Calculated properties

alpha-scandium | optB86b-vdW | a 3.288 Å | c-axis lattice parameter 5.095 Å; vs experimental value: a = 3.31, c = 5.25 Å (hcp (A3))
natisite-type Li2TiGeO5 | HSE06 | calculated E_gap 5.61 eV
orthorhombic calcium metatantalate | HSE06+D3 | a 11.008 Å | length of lattice vector b 7.453 Å | c-axis lattice parameter 5.317 Å; vs experimental value: a = 11.068, b = 7.505, c = 5.378 Å (diffraction, on the paper's own axes)
hcp zinc | revTPSS | longitudinal sound speed cl 4.37 km s⁻¹ | transverse sound velocity vt 2.30 km s⁻¹ | Debye temperature θD 316 K; vs experimental value: longitudinal speed of sound 4.21 km/s (polycrystal, 295 K), transverse speed of sound 2.44 km/s (polycrystal, 295 K), Debye temperature 240 K (calorimetric, average over temperature range)
vacancy-ordered double perovskite Cs2TeBr6 (Fm-3m) | PBE+D3 | formation enthalpy -1.13 eV atom⁻¹
zinc-blende ZnSe (F-43m) | PBE+D3 | bulk elastic modulus 63 GPa; vs experimental value: bulk modulus 62 GPa (zincblende, ultrasonic)
dicobalt boride (I4/mcm) | B3LYP | formation enthalpy 0.05 eV atom⁻¹
zero-dimensional perovskite tetracesium lead hexabromide (R-3c) | AM05 | cell volume per atom 44.4 Å^3/atom; vs experimental value: volume 42.84 Å³/atom (diffraction)
NaInTe2 (I4/mcm), on the r2SCAN+rVV10 structure | HSE06 | calculated direct gap Eg^dir 1.53 eV
Heusler Pd2ZrAl (Fm-3m) | PBE | a 6.461 Å; vs experimental value: a = 6.394 Å (polycrystal, powder X-ray diffraction)
potassium fluoride (Fm-3m) | HSE06+D3 | formation enthalpy -2.92 eV atom⁻¹; vs experimental value: formation enthalpy -576.27 kJ/mol, or -2.9863 eV/atom (298 K)
β-MgMoO4 (C2/m) | r²SCAN+D4 | a 10.260 Å | length of lattice vector b 9.243 Å | c-axis lattice parameter 7.027 Å | lattice angle β 107.27 degrees